Simulation summary

InSb2Se4Br [C2/m] by r2SCAN0 => lattice parameter along the a axis 21.326 Å, b-axis length 3.988 Å, unit cell dimension c 12.354 Å, β 119.43 degrees [experimental value: a = 20.772, b = 4.002, c = 11.939 Å (293 K, X-ray diffraction, on the paper's own axes)]